Computed values

WMoS2Se2 (space group No. 187), Sb_Se center, 1-in-8 replacement
functional: LDA
remark: doubtful: the moment doesn't fit the electron count, so bands are partly filled on this k-mesh
calculated largest spacing between adjacent energy levels near the Fermi level: 0.272 eV
calculated E_LUMO − E_HOMO: 0.000 eV
measured: WMoS2Se2 (alloy, P63/mmc): optical gap 1.74 eV (nanostructure, UV-Vis absorbance)

NiCu9 (space group P-6m2), Ag substituting for Cu (site 1 of 5), 3.7% Ag
functional: r2SCAN
density of states N(E) averaged over approximately E_F ± 0.4 eV: 0.409 states/eV per atom
spin polarization ratio near the Fermi energy: -16.48 %
total magnetic moment per cell: 0.975 Bohr magnetons
max. atomic spin moment m_s: 0.370 Bohr magnetons

Ga5P2AsSb2 (space group R3m), Zn substituting for Ga (next to 1 As and 3 Sb), 20% Zn
functional: PBEsol
cell length a: 3.985 angstrom
lattice parameter c: 51.02 angstrom
average distance from the dopant site to its 4 nearest neighbors: 2.558 angstrom
relative change in mean atomic volume: -2.057 %

WMoSi4 (space group No. 12), (100) facet, 15.7 Å thick layer
functional: PBE
surface energy σ: 2.40 J m-2

Li4GeSiS6 (space group No. 8)
functional: HSEsol
calculated direct band gap: 3.530 eV

ilmenite-type ZnSnO3 (space group R-3)
functional: PBEsol
static k value: 14.4

IrCoSi4 (space group No. 166), Va_Si^{0} center (10-fold site), 24 atoms/cell
functional: PBE
density of states N(E) averaged over approximately E_F ± 0.4 eV: 0.437 states/eV per atom

ThCu2 (space group No. 191), Ar_i^{0} center, copper-rich, 36 atoms/cell
functional: r²SCAN+rVV10
formation energy E_f: 5.70 eV